Calculated properties

When Mg2Ni2Si3 (space group C2/m, no. 12) (pressure: 4 GPa) is calculated with WC, the DOS near EF (about ±0.2 eV) is 0.287 states/eV per atom.
We ran RPA@r2SCAN on zinc fluorotitanate (ZnTiF6) (space group Fm-3m, no. 225) (remark: doubtful: it includes the strain energy of another functional's geometry) and found that its formation energy per atom is -3.10 eV per atom.
When BaVSe3 (space group Pm-3m, no. 221) is calculated with r2SCAN, the atomic volume is 25.1 A^3/atom. As measured, BaVSe3 (P63/mmc) has a volume of 24.87 Å³/atom (diffraction).
We ran PBEsol on ScZrBi (space group I4/mmm, no. 139) (biaxially strained by -1.5% in the (110) plane) and found that its atomic volume is 22.8 A^3/atom.